Computed values

## ordered AgGe0.5Si0.5Te2 (space group Fmm2, #42), uniaxial [001] strain of +2%, laterally clamped
DFT-PBEsol results
density of states N(E) averaged over approximately E_F ± 0.2 eV: 0.066 states/eV per atom
strain energy: 1.401 meV atom⁻¹
stress along the uniaxial loading direction (positive for tension): 0.793 GPa

## MoCuO4 (space group Cmmm)
DFT-HSE06 results
net spin moment: 0.17 Bohr magnetons per atom

## Fr2AgBr6 (space group Fm-3m, #225)
PET-MAD-S 1.6 (machine-learned potential) results
remark: without LO-TO splitting
ω_max(Γ): 194 cm-1

## Ga2STe2 (space group Imm2), -1.5% biaxial strain in the (100) plane
HLE17 results
hole effective mass m_h* harmonically averaged over directions: 0.386 mₑ

## HfWO4 (space group P4/nmm), +1% biaxial strain in the (001) plane
DFT (LDA) results
density of states N(E) averaged over approximately E_F ± 0.4 eV: 0.674 states/eV per atom

## La2Fe2CoPtB4 (space group C222, #21), uniaxially strained by -0.75% along [001]
vdW-DF3-opt1 results
density of states N(E) averaged over approximately E_F ± 0.2 eV: 0.502 states/eV per atom

## HfCuGa (space group P-62m, #189)
DFT-HSE06 results
lowest zone-centre optic mode frequency (negative when imaginary): 92.61 cm-1

## niobium oxide dichloride (space group C2/m, #12)
PBEsol+DMFT results
maximum long-time d-shell magnetic moment in the paramagnetic phase: 0.000 Bohr magnetons
instantaneous d-shell moment (maximum over sites): 1.460 Bohr magnetons

## CsNiIrCl6 (space group P312, #149)
DFT-PBEsol results
E_f: -0.93 eV/atom

## AuTaBr6 (space group R-3, #148), 2 GPa
DFT-PBEsol results
effective mass of electrons: 0.94 mₑ

## Sr2Ga2Bi (space group Cmmm), +3% biaxial strain in the (001) plane, other dimensions held
DFT-r2SCAN results
remark: doubtful
strain energy: 15.43 meV atom⁻¹

## plutonium monosilicide (space group Pnma, #62)
DFT-HSE06 results
net spin moment: 2.94 Bohr magnetons per atom
measured: saturation moment per atom 0.165 μB (saturation magnetisation)

## In2Ti2O7 (space group C2/m, #12)
SevenNet-l3i5 (machine-learned potential) results
lowest zone-centre optic mode frequency (negative when imaginary): 101.0 cm-1

## VFeCoNi (space group Pmmm, #47)
PBEsol+SOC results
remark: doubtful
net spin moment: 0.44 Bohr magnetons per atom

## Au3AgSn3 (space group Cm, #8), biaxial ε_∥ = +0.5%, (100) plane
DFT-r2SCAN results
lattice parameter a: 13.19 angstrom
lattice parameter b: 4.387 angstrom
cell length c: 5.624 angstrom
density: 11.24 g/cm³
mean NN distance: 2.786 angstrom
minimum first-shell distance around Sn: 2.721 angstrom

## MoPt3 (space group Pm-3m, #221), biaxial ε_∥ = +1.5%, (001) plane
DFT-HSE06 results
density of states N(E) averaged over approximately E_F ± 0.2 eV: 0.533 states/eV per atom
spin polarization near E_F: 74.07 %
maximum atom-resolved spin moment: 1.923 Bohr magnetons
strain energy: 6.221 meV atom⁻¹
average in-plane normal stress (+ tensile, − compressive): 4.266 GPa

## YGaO3 (space group Imma, #74)
SevenNet-0+D3(BJ) (machine-learned potential) results
cell volume per atom: 11.2 Å3/atom

## Ti6Ga2P (space group P-62m, #189)
WC results
density of states N(E) averaged over approximately E_F ± 0.2 eV: 0.860 states/eV per atom

## Ca2LaYGa4Si4 (space group C2/m, #12)
r²SCAN+SOC results
remark: doubtful: it includes the strain energy of another functional's geometry
E_f: -0.62 eV/atom

## GaBiN (space group R-3m, #166)
r²SCAN+rVV10 results
density of states N(E) averaged over approximately E_F ± 0.2 eV: 0.208 states/eV per atom

## ZnN (space group F-43m)
optB88-vdW results
cell volume per atom: 12.1 Å3/atom

## Sr2Fe2OSe2F2 (space group I4/mmm, #139), ferromagnetic configuration
DFT-r2SCAN results
calculated E_g: 0.00 eV

## LiN3 (space group R-3m)
HSEsol results
calculated direct gap E_g,dir: 5.409 eV

## Ga2InP2As (space group Pmm2, #25)
DFT-r2SCAN results
effective mass of electrons: 0.09 mₑ